First-principles data

## BaF$_4$Ni [Cmc2$_1$]
HSEsol results
atomic volume: 14.2 Å3/atom
observed: volume 14.59 Å³/atom (296 K, diffraction)

## Ga$_3$Rh [P4$_2$/mnm]
HSE06+D3 results
a-axis length: 6.423 angstrom
c-axis lattice parameter: 6.419 angstrom
observed: a = 6.481, c = 6.527 Å (powder XRD)